Computed values

Q: What does vdW-DF2 give for Cs2CrO4 [Pnma, #62]?
A: The formation energy is -2.36 eV per atom.
Experimentally, it has a formation enthalpy of -1430 kJ/mol (298 K, thermochemical tables).